Simulation summary

[r2SCAN+D3(BJ)] monoclinic Bi₂AsSe₂ (C2/m): cell volume per atom = 27.7 Å^3/atom
[GGA-PBEsol] trigonal Al₅Pt (P3̄m1): bulk modulus B_0 = 104 GPa
[LDA (VWN)] tetragonal Al₄Pd₅Lu (P4/mmm) (remark: doubtful): D(E) averaged from about 0.2 eV below to about 0.2 eV above E_F = 0.386 states/eV per atom
[HSE] cubic Cu₃La₃Sb₄ (I4̄3d), under an applied pressure of 2 GPa: computed band gap = 0.51 eV
[N12] trigonal PbBeNa₂P₂ (P3m1): bulk modulus B_0 = 38 GPa
[r²SCAN] monoclinic Ni₁₀Mn (C2/m), uniaxial ε_[010] = +3.6%, ε_⊥ = 0: computed band gap = 0.00 eV
[MS1] trigonal HfLaSbO₆ (P312), +1% (112̄0) biaxial strain: cell volume per atom = 14.6 Å^3/atom
[rVV10] monoclinic octachloronaphthalene (P2₁/c): cell volume per atom = 17.8 Å^3/atom [measured: volume 17.53 Å³/atom (100 K, diffraction)]
[GGA-PBEsol] tetragonal Al₄IrCeSi₂ (P4/mmm): cell volume per atom = 17.5 Å^3/atom
[PET-OMat-S (machine-learned potential)] orthorhombic Al₅NiAgBa (Imm2) (remark: without LO-TO splitting): top zone-centre optical mode = 398 1/cm
[HSE] monoclinic AlIn₄N₃As₂ (Cm): D(E) averaged from about 0.2 eV below to about 0.2 eV above E_F = 0.046 states/eV per atom
[r2SCAN+rVV10] orthorhombic Ta₂NaCsO₆ (Amm2) (remark: doubtful): harmonic mean of the directional hole effective masses = 1.655 mₑ